[r2SCAN] germanium monophosphide (GeP) (space group R3̄m): volume = 22.7 Å³ per atom [experiment: GeP (C2/m): volume 20.75 Å³/atom (90 K, diffraction)]
[r2SCAN] SrYMgCoO6 (space group Pc): volume = 11.1 Å³ per atom
[r2SCAN] Sm₂Au₉Al₃ (space group C2/c): volume = 18.9 Å³ per atom
[r2SCAN+U] Ag₂CuCo₃O₆ (space group P3̄m1): volume = 10.6 Å³ per atom